Simulation summary

Q: What does PET-MAD-S 1.6 (machine-learned potential) give for ordered Ta$_{0.25}$Nb$_{0.75}$As$_{0.5}$P$_{0.5}$ (space group Cm)?
A: The K$_0$ is 161 GPa.

Task: estimate the HSE06 result for OsNi$_5$ (space group Cmmm).
Answer: K$_0$ 244 GPa

Q: What does PBEsol give for Ti$_2$Au$_3$ (space group C2/m)?
A: The K$_0$ is 164 GPa.

Task: estimate the PBEsol result for Hf4CB3 (space group P4/mmm).
Answer: K$_0$ 193 GPa

Q: What does LDA give for HfGeO$_4$ (hafnium germanate) (space group I4$_1$/amd)?
A: The K$_0$ is 235 GPa.
In experiments on HfGeO4 (I41/a), the bulk modulus is 242 GPa (high-pressure angle-dispersive powder X-ray diffraction).

Q: What does PBEsol give for LiTaN$_2$ (space group I$\bar{4}$2d)?
A: The K$_0$ is 79 GPa.

Task: estimate the HISS result for RbSnInBr5Cl (space group P1).
Answer: K$_0$ 9 GPa

Q: What does MACE-MPA-0 (machine-learned potential) give for HfTaAlC (space group P$\bar{6}$m2)?
A: The K$_0$ is 161 GPa.

Task: estimate the PET-OMat-S (machine-learned potential) result for Pt$_3$Pd$_3$Ag$_3$CdIn$_2$ (space group Cmm2).
Answer: K$_0$ 131 GPa

Task: estimate the HSE06 result for Ti$_2$RhPtIn$_2$ (space group P$\bar{6}$m2).
Answer: K$_0$ 158 GPa

Task: estimate the SevenNet-l3i5 (machine-learned potential) result for K$_2$Li$_2$ThS$_4$ (space group C2/m).
Answer: K$_0$ 29 GPa

Q: What does PET-OMAD-S (machine-learned potential) give for CaNiBN (space group P4/nmm)?
A: The K$_0$ is 137 GPa.

Q: What does PET-MAD-S 1.6 (machine-learned potential) give for MgLaAg$_2$Hg$_2$ (space group P$\bar{3}$m1)?
A: The K$_0$ is 64 GPa.

Task: estimate the PBEsol result for ordered Hf$_{0.75}$Ti$_{0.25}$RhSb (space group P$\bar{4}$3m).
Answer: K$_0$ 156 GPa

Q: What does HSE06 give for ordered Ta$_{1.5}$Nb$_{0.5}$Mo (space group P4/mmm)?
A: The K$_0$ is 222 GPa.

Q: What does optB88-vdW give for GaSBr (space group Pmn2$_1$)?
A: The K$_0$ is 21 GPa.

Q: What does SevenNet-0 (machine-learned potential) give for V3Mo5 (space group P4/mmm)?
A: The K$_0$ is 237 GPa.

Task: estimate the HSE06 result for BaPt2Cu4 (space group I4/mmm).
Answer: K$_0$ 108 GPa

Task: estimate the PBEsol result for BaIrNiCu (space group R3m).
Answer: K$_0$ 89 GPa

Q: What does PET-OMat-S (machine-learned potential) give for Nb3W4Mo (space group P4/mmm)?
A: The K$_0$ is 239 GPa.

Q: What does PBEsol+D3 give for Zn3Te2Cl2 (space group I213)?
A: The K$_0$ is 38 GPa.

Task: estimate the PBEsol result for HfV$_2$Al$_2$In$_2$ (space group Imm2).
Answer: K$_0$ 127 GPa

Q: What does PBEsol give for AgCuGa$_2$Se$_4$ (space group I$\bar{4}$2m)?
A: The K$_0$ is 65 GPa.

Q: What does PBEsol give for ordered K$_{0.5}$Na$_{0.5}$InI$_{1.5}$Br$_{0.5}$ (space group Pm)?
A: The K$_0$ is 15 GPa.